First-principles data

PBEsol run on Sc3In3Sb2S4 (P-1, #2) finished: volume = 23 Å³ per atom
PET-OMat-S (machine-learned potential) run on In2AlGa2P4As (Cm, #8), ε_[100] = +1.2%, uniaxial finished: volume = 24 Å³ per atom
r2SCAN run on Sc2NbVO8 (Amm2, #38) finished: volume = 14 Å³ per atom
SevenNet-l3i5 (machine-learned potential) run on manganic oxide (R-3, #148), under biaxial strain of -3% in the (0001) plane (remark: doubtful) finished: volume = 10 Å³ per atom [expt.: unstrained Mn2O3 (R-3): volume 9.87 Å³/atom (diffraction)]
HSE06 run on V6CoSi7 (P4/mmm, #123) finished: volume = 12 Å³ per atom
PBEsol run on Zr2FeIn (P4/mmm, #123) finished: volume = 19 Å³ per atom
HSE06 run on chalcopyrite silver aluminium diselenide finished: volume = 25 Å³ per atom [expt.: volume 23.83 Å³/atom (diffraction)]
optPBE-vdW run on AgCuHgSiSe4 (I-4, #82) finished: volume = 25 Å³ per atom
PET-OMat-S (machine-learned potential) run on RhIn3 (P42/mnm, #136) finished: volume = 23 Å³ per atom
r2SCAN+rVV10 run on C10H22MnN4O16P4 (P-1), at 2.5 GPa finished: volume = 8 Å³ per atom [expt.: C10H22MnN4O16P4 (P-1) at ambient pressure: volume 9.59 Å³/atom (291 K, diffraction)]
vdW-DF2 run on AgCu5P (P4/mmm, #123), under biaxial strain of -1.2% in the (100) plane finished: volume = 15 Å³ per atom
PBEsol run on CsPbI2Br (Pmmm, #47) finished: volume = 44 Å³ per atom [expt.: CsPbI2Br (P21/m): volume 48.16 Å³/atom (295 K, diffraction)]
HSE06 run on Na2VS2F (C2/m), at 4 GPa finished: volume = 15 Å³ per atom
MACE-MPA-0 (machine-learned potential) run on Mo2Co3 (P3m1, #156), P = 12 GPa finished: volume = 12 Å³ per atom
PET-OMat-S (machine-learned potential) run on Ga7As6Sb (R3m, #160) finished: volume = 25 Å³ per atom
LDA run on NbV4Rh (F-43m, #216) finished: volume = 14 Å³ per atom